Computed values

When MgCd$_{2}$O$_{3}$ (#164) (-0.75% biaxial strain parallel to (0001)) is calculated with PET-OMat-S (machine-learned potential), the strain-induced change in total energy is 1.017 meV/atom and the average of the two in-plane principal stresses (tension taken as positive) is -1.774 GPa.

When tetragonal GeO$_{2}$ (+2.25% shear deformation between [001] and [110]) is calculated with hybrid DFT (HSE06) (remark: doubtful: two programs disagree under PBEsol), the theoretical energy band gap is 3.82 eV. Experimentally, unstrained GeO2 (rutile, P42/mnm) has a band gap of 4.68 eV (10 K, optical absorption).

When Mn$_{2}$Bi (#129) is calculated with SevenNet-l3i5 (machine-learned potential) (remark: not the ground state), the mean atomic volume is 18.8 A^3/atom.

We ran rev-vdW-DF2 on WZ InAs (-0.8% axial strain in the [0001] direction) and found that its theoretical energy band gap is 0.00 eV. Experimentally, InAs (wurtzite, P63mc) has a band gap of 0.44 eV (nanostructure, 300 K, polarized photocurrent spectroscopy).

When ZrO$_{2}$ (#12) is calculated with DFT (r2SCAN), the formation enthalpy is -3.66 eV atom⁻¹. Measurements on ZrO2 (phase not stated) find a formation enthalpy of -1101.3 kJ/mol (298 K).

When 2H-NbS$_{2}$ (+2.4% biaxial strain parallel to (0001)) is calculated with DFT (LDA), the N(E) within ~0.2 eV of E$_{F}$ is 0.947 states/eV per atom, the strain-induced change in total energy is 15.31 meV/atom and the average of the two in-plane principal stresses (tension taken as positive) is 5.768 GPa.

When Al$_{3}$PSb$_{2}$ (#119) is calculated with DFT (r2SCAN), the min. optical phonon freq. at Γ (imag. as negative) is 67.28 cm^-1, the directionally averaged lattice thermal conductivity κ$_{L}$ at 300 K is 32.90 W m-1 K-1, the κ$_{L}$ perpendicular to c at 300 K is 36.65 W m-1 K-1 and the mean phonon thermal conductivity κ$_{ph}$ at 300 K, excluding phonon-isotope scattering is 33.73 W m-1 K-1.

When Ti2NAs (P63/mmc) (on the lattice of Ti2NP) is calculated with DFT (PBEsol), the ρ$_{ph}$(300 K) in the ab plane is 18.94 uOhm cm, the phonon-limited resistivity along the c axis at 300 K is 18.76 uOhm cm, the total EPC strength λ is 0.194 and the 300 K electron mean free path is 13.29 nm.

When PtSi$_{2}$ (#225) is calculated with DFT (r2SCAN), the N(E) within ~0.4 eV of E$_{F}$ is 0.265 states/eV per atom and the maximum phonon frequency at Γ (simulation cell) is 415.3 cm^-1.

We ran r2SCAN+rVV10 on Zr4CoCu (Cmmm) and found that its mean atomic volume is 18.5 A^3/atom.

We ran hybrid DFT (HSE06) on CrNi$_{2}$ (#194) (keeping the CrRh$_{2}$ lattice) (remark: doubtful; without LO-TO splitting) and found that its top zone-centre optical mode is 247 cm^-1.

When ScZrGe$_{4}$ (#216) is calculated with r2SCAN-L, the mean atomic volume is 18.8 A^3/atom.